According to PBEsol, Li2SbNbO6 (R-3, #148) has an elastic-constant Debye temperature T_D of 664.0 K.
At the revPBE+D3 level, Al5P4Sb (I-4, #82) shows an E_form of -0.54 eV atom⁻¹.
According to PBEsol, Y2ScInN4 (I4/mmm, #139) ((110)-plane biaxial strain: +2%) has a ΔE vs. the undeformed cell of 12.12 meV/atom and an average of the two in-plane principal stresses (tension taken as positive) of 7.075 GPa.
At the vdW-DF-cx level, MgZnSSe (P3m1) shows an E_form of -1.09 eV atom⁻¹.
According to r2SCAN, AgCrS2 (R3m, #160) (-1% uniaxial strain parallel to [0001]) has a largest atomic spin magnetic moment of 3.044 μ_B, a ΔE vs. the undeformed cell of 0.818 meV/atom and a uniaxial stress (tension positive) of -1.400 GPa. Experimentally, unstrained AgCrS2 (R3m) has an ordered moment of 2.66 μB (for Cr, 1.5 K, neutron powder diffraction).
According to PET-OMAD-S (machine-learned potential), Pb2Si4C3Ge3 (P3m1, #156) has a lowest zone-center optical phonon frequency (negative if imaginary) of 34.53 cm^-1.
At the PBEsol level, a 2D form of WTeSe shows a CBM depth below vacuum of 3.45 eV.
At the EAM (force field) level, Ta3WMo3 (R3m, #160) ((0001)-plane biaxial strain: -2.25%) shows a ΔE vs. the undeformed cell of 21.44 meV/atom and an average of the two in-plane principal stresses (tension taken as positive) of -9.286 GPa.